First-principles data

PBEsol gives rock-salt KH a Poisson's ratio from the Hill-averaged bulk and shear moduli of 0.199, an isotropic aggregate VP of 4.433 km/s, a polycrystalline transverse sound velocity of 2.716 km/s and a Debye temperature from elastic constants of 318.6 K.
PBEsol gives CuNiCoAl (Pmmm) a Poisson's ratio from the Hill-averaged bulk and shear moduli of 0.334, an isotropic aggregate VP of 6.058 km/s, a polycrystalline transverse sound velocity of 3.024 km/s and a Debye temperature from elastic constants of 452.6 K.
optPBE-vdW predicts that GaWBa2O6 (Fm-3m) has a Poisson's ratio from the Hill-averaged bulk and shear moduli of 0.281, an isotropic aggregate VP of 5.804 km/s, a polycrystalline transverse sound velocity of 3.201 km/s and a Debye temperature from elastic constants of 447.9 K.
SevenNet-l3i5 (machine-learned potential) gives HfTa3O8 (I4/mmm) a Poisson's ratio from the Hill-averaged bulk and shear moduli of 0.436.
PBEsol gives SnAgZr6 (Pm-3) a Poisson's ratio from the Hill-averaged bulk and shear moduli of 0.277, an isotropic aggregate VP of 4.998 km/s, a polycrystalline transverse sound velocity of 2.776 km/s and a Debye temperature from elastic constants of 333.7 K.
LDA gives ZrPbS3 (Pm-3m) a Poisson's ratio from the Hill-averaged bulk and shear moduli of 0.341, an isotropic aggregate VP of 4.849 km/s, a polycrystalline transverse sound velocity of 2.383 km/s and a Debye temperature from elastic constants of 278.2 K.
PBEsol gives HfSnO4 (Pm) (remark: doubtful) a Poisson's ratio from the Hill-averaged bulk and shear moduli of 0.382, an isotropic aggregate VP of 4.734 km/s, a polycrystalline transverse sound velocity of 2.071 km/s and a Debye temperature from elastic constants of 307.6 K.
r²SCAN gives zinc-blende MnN a Poisson's ratio from the Hill-averaged bulk and shear moduli of 0.414, an isotropic aggregate VP of 7.732 km/s, a polycrystalline transverse sound velocity of 2.963 km/s and a Debye temperature from elastic constants of 473.0 K.
PBEsol predicts that perovskite MoSrO3 (Pm-3m) has a Poisson's ratio from the Hill-averaged bulk and shear moduli of 0.310, an isotropic aggregate VP of 7.151 km/s, a polycrystalline transverse sound velocity of 3.751 km/s and a Debye temperature from elastic constants of 540.6 K. Experiment gives MoSrO3 (Pm-3m) a Debye temperature of 510 K (polycrystal, 89% dense, from elastic constants, ultrasonic pulse-echo sound speeds).
HSE06 gives CuIr3N (Pm-3m) a Poisson's ratio from the Hill-averaged bulk and shear moduli of 0.350, an isotropic aggregate VP of 4.987 km/s, a polycrystalline transverse sound velocity of 2.398 km/s and a Debye temperature from elastic constants of 343.2 K.
AM05 gives Ag3NO4 (P-43m) a Poisson's ratio from the Hill-averaged bulk and shear moduli of 0.461, an isotropic aggregate VP of 3.997 km/s, a polycrystalline transverse sound velocity of 1.072 km/s and a Debye temperature from elastic constants of 155.1 K.
HSE06 gives half-Heusler IrNbGe (F-43m) a Poisson's ratio from the Hill-averaged bulk and shear moduli of 0.314, an isotropic aggregate VP of 5.482 km/s, a polycrystalline transverse sound velocity of 2.855 km/s, a Debye temperature from elastic constants of 365.2 K and a mh* (harmonic average over directions) of 0.614 m₀.